Computed values

[GAM] VCoSiGe in Pmm2, No. 25, (1,1) superlattice: energy of formation = -0.5 eV per atom
[r2SCAN meta-GGA] Zn2C in Fm-3m, No. 225: volume = 11 Å³ per atom
[HSE06 hybrid DFT] Mn3Co in Pmmn, No. 59: calculated band gap = 0.0 eV
[PET-OMat-S (machine-learned potential)] ordered CaCuAs0.5Sb0.5 in Pmma, No. 51: bulk modulus = 57 GPa
[PET-OMat-S (machine-learned potential)] Sc2HfTl in P4/mmm, No. 123: energy of formation = -0.1 eV per atom
[DFT (PBEsol)] L12 Pt3Ga: energy of formation = -0.5 eV per atom [expt.: formation enthalpy -165 kJ/mol (powder, direct synthesis calorimetry at 1373 K)]
[SevenNet-0 (machine-learned potential)] Eu2HFCl2 in P21/m, No. 11, (2,2) superlattice: energy of formation = -2.4 eV per atom
[PET-MAD-S 1.6 (machine-learned potential)] ordered In2Te0.25Se0.25S0.5 in Pmm2, No. 25, (1,1) superlattice: volume = 27 Å³ per atom